With hybrid DFT (HSE06), we obtain for the (110) surface of Sc3RhCo2 (space group P4/mmm) (8.8 Å film) a calculated band gap of 0.00 eV.

Calculations on the (110) surface of TaPt2 (space group Immm) (11.4 Å film) with hybrid DFT (HSE06) yield a calculated band gap of 0.00 eV.

With OFR2, we obtain for Mo$_2$Pt$_2$TaTi$_3$ (space group I4mm) a calculated band gap of 0.00 eV.

With SCAN+rVV10, we obtain for Br$_2$Cl$_2$CsH$_2$Rb (space group C2) a calculated band gap of 5.03 eV.

Calculations on the (110) surface of CaV3O8 (space group C2/m) (4.7 Å film) with DFT (r2SCAN) yield a calculated band gap of 0.89 eV.

Calculations on Cd$_8$O$_3$S$_2$SeTe$_2$ (space group Pmm2) with DFT (r2SCAN) yield a calculated band gap of 0.00 eV.

Calculations on Ni2Cu2Al2In (space group Amm2) with hybrid DFT (HSE06) yield a calculated band gap of 0.00 eV.

Calculations on the (100) AgGaSc surface (space group Immm) (d$_{slab}$ = 6.7 Å) with hybrid DFT (HSE06) yield a calculated band gap of 0.00 eV.

Calculations on 1T-TaS2 (space group P-3m1) with r2SCAN+D3(BJ) yield a calculated band gap of 0.00 eV.

Calculations on Ba$_2$H$_2$Se (space group I4/mmm) with PBE0 yield a calculated band gap of 3.68 eV.

Calculations on the (10$\bar{1}$1) Ag$_2$Ti surface (space group P6/mmm) (d$_{slab}$ = 4.5 Å) with hybrid DFT (HSE06) yield a calculated band gap of 0.00 eV.

In experiments on bulk Ta (Im-3m), the band gap is 0 eV (a metal, no gap). With WC, we obtain for the (001) body-centered cubic tantalum metal surface (d$_{slab}$ = 8.2 Å) a calculated band gap of 0.00 eV.

Calculations on Sc2V3O8 (space group C2/m) with DFT-PBEsol yield a calculated band gap of 0.00 eV.

Calculations on TiY$_8$ (space group I4/mmm) with DFT (r2SCAN) yield a calculated band gap of 0.00 eV.

With hybrid DFT (HSE06), we obtain for Ag$_4$Hf$_3$W$_4$Zr (space group I4mm) a calculated band gap of 0.00 eV.

Calculations on the (001) rocksalt cerium monoxide surface (d$_{slab}$ = 12.3 Å) with DFT-PBEsol yield a calculated band gap of 0.00 eV.

As measured, bulk Au3Cu (ordered L1_2, Pm-3m) has a band gap of 0 eV (metallic, no gap). With DFT (r2SCAN), we obtain for the (110) Au$_3$Cu surface (space group Pmmm) (d$_{slab}$ = 4.1 Å) a calculated band gap of 0.00 eV.

Calculations on FeTi$_4$Zn (space group P4/mmm) with OFR2 yield a calculated band gap of 0.00 eV.

With hybrid DFT (HSE06), we obtain for Ag$_3$Ni$_3$Sn$_2$ (space group R$\bar{3}$m) a calculated band gap of 0.00 eV.

With DFT (r2SCAN), we obtain for Ti6NbVCo8 (space group I4/mmm) a calculated band gap of 0.00 eV.

Calculations on the (100) surface of TiTa8 (space group I4/mmm) (9.8 Å film) with SOGGA yield a calculated band gap of 0.00 eV.

With AM05, we obtain for Ba4In2Te3Se5 (space group P1) a calculated band gap of 0.00 eV.

Calculations on ordered NiZr$_{0.25}$Ti$_{0.75}$ (space group I4/mmm) with DFT-PBEsol yield a calculated band gap of 0.00 eV.

With DFT (r2SCAN), we obtain for Y3ScAg2 (space group P4/mmm) a calculated band gap of 0.00 eV.